First-principles data

| formula | space group | system | lab value | method | remark | result |
|---|---|---|---|---|---|---|
| ordered Sn0.25Ge0.75 | R-3m | +3% strain applied along the [11-20] axis | - | r2SCAN | without LO-TO splitting | maximum zone-center phonon frequency (no LO-TO splitting) 275 cm⁻¹ |
| rutile VO2 | P4_2/mnm | biaxially strained by +1.5% in the (110) plane | - | rev-vdW-DF2 | - | mean density of states in a window of roughly ±0.2 eV centred on E_F 0.564 states/eV per atom; spin polarisation near the Fermi level 95.84 %; maximum spin magnetic moment on a single atom 1.071 Bohr magnetons |
| La4BiSbO4 | Cmmm | - | - | r2SCAN+D3(BJ) | - | mean density of states in a window of roughly ±0.4 eV centred on E_F 0.168 states/eV per atom |
| CsCl-type FeSi | - | at 9 GPa | - | AM05 | - | volume 9.8 Å3/atom |
| In2S2Se | Imm2 | - | - | PBEsol | without LO-TO splitting | maximum zone-center phonon frequency (no LO-TO splitting) 293 cm⁻¹ |
| HfZnNiAl | F-43m | - | - | TPSS | - | volume 14.7 Å3/atom |
| Pb2Ge2STe3 | R3m | - | - | RS-DDH | - | calculated minimum direct energy gap 0.994 eV |
| RuCoPbO6 | P312 | at 8 GPa | - | MACE-MPA-0 (machine-learned potential) | without LO-TO splitting | maximum zone-center phonon frequency (no LO-TO splitting) 607 cm⁻¹ |
| Sr4GeTe5 | I4/mmm | fixed Sr4SnTe5 cell | - | GW (G0W0 from HSE06) | - | calculated minimum direct energy gap 1.673 eV |
| MnRu2Sb | Fm-3m | - | - | SevenNet-0 (machine-learned potential) | - | ΔE_f -0.15 eV/atom |
| Mo6PtAg | Pm-3 | - | - | PET-OMAD-S (machine-learned potential) | - | ΔE_f 0.12 eV/atom |
| AuAsCO | P2_1/m | fixed AgAsCO cell | - | rVV10 | without LO-TO splitting | maximum zone-center phonon frequency (no LO-TO splitting) 1899 cm⁻¹ |
| CsVSe3 | C2221 | - | - | PBEsol | without LO-TO splitting | maximum zone-center phonon frequency (no LO-TO splitting) 381 cm⁻¹ |
| Fe3Ge | Pm-3n | - | - | PBEsol+DMFT | - | largest long-lived d-shell local moment in the paramagnetic state 1.703 Bohr magnetons; maximum instantaneous local moment of a d shell 2.306 Bohr magnetons; quasiparticle mass renormalization 4.136 |
| Al2AsSb | R3m | +3% uniaxial strain along [0001] | - | r2SCAN | - | mean ε_trans -0.570 % |
| Ga3In2Bi5 | I-4m2 | +2.4% biaxial strain in the (100) plane | - | PBEsol | - | mean density of states in a window of roughly ±0.2 eV centred on E_F 0.143 states/eV per atom; strain-induced change in total energy 7.795 meV/atom; ⟨σ_∥⟩ (tension positive) 1.474 GPa |
| MgNiAgIn | F-43m | - | - | PBEsol | - | ΔE_f -0.15 eV/atom |
| BaCaMg6La4 | I4/mmm | - | - | r2SCAN | - | density 3.670 g/cc; average nearest-neighbour interatomic distance 3.443 Å; unit-cell parameter a 5.707 Å; unit-cell edge length c 24.42 Å; mean nearest-neighbour (NN) distance of barium for a coordination number of 14 3.827 Å; mean nearest-neighbour (NN) distance of calcium for a coordination number of 14 3.803 Å |
| PtSnSb | Pmn21 | - | - | r2SCAN+rVV10 | - | mean density of states in a window of roughly ±0.2 eV centred on E_F 0.297 states/eV per atom |
| MgCdSnSeS2 | Cm | - | - | AM05 | doubtful: it includes the strain energy of another functional's geometry | formation energy referenced to the P3m1 phases of MgCdSnS3 and MgCdSnSe3 5.883 meV/atom |
| Al3N2Sb | P3m1 | - | - | LDA | - | volume 14.8 Å3/atom |
| TiRu3C2N2 | I4/mmm | - | - | r2SCAN | - | ΔE_f 0.19 eV/atom |
| AlVO4 | Cmcm | - | - | r2SCAN+D3(BJ)-ATM | doubtful | average electron effective mass 2.38 mₑ |
| Rb2LuGaBr5Cl | P1 | - | - | HSE06 | - | ΔE_f -1.81 eV/atom |
| SrCaRu2Ge2 | P4mm | - | - | LAK | - | volume 22.8 Å3/atom |
| MgHfIrZn | F-43m | fixed MgTiIrZn cell | - | SevenNet-0 (machine-learned potential) | - | lowest zone-centre optic mode frequency (negative when imaginary) 67.68 cm⁻¹ |
| Li2ZnSnSTe3 | Cm | - | - | HSE06 | - | calculated energy gap 1.23 eV |
| B1 NaF | - | - | band gap = 11.5 eV | PBEsol | - | calculated minimum direct energy gap 6.117 eV |
| Zn4S2SeTe | Pm | +1.6% strain along [100], no Poisson relaxation | - | r2SCAN | - | static dielectric constant ε_0 9.6 |
| Cu3Au-type PdCu3 | - | at 4.5 GPa | - | r2SCAN | - | mean density of states in a window of roughly ±0.2 eV centred on E_F 0.358 states/eV per atom; Fermi-surface average of v_F 7.407 10⁵ m/s |
| tetragonal TlInTe2 | I4/mcm | at 3 GPa | TlInTe2 (I4/mcm) at ambient pressure: volume = 32.38 Å³/atom (diffraction) | WC | - | volume 28.7 Å3/atom |
| LaCo2PbSi | I4mm | - | - | PBEsol | - | ΔE_f -0.39 eV/atom |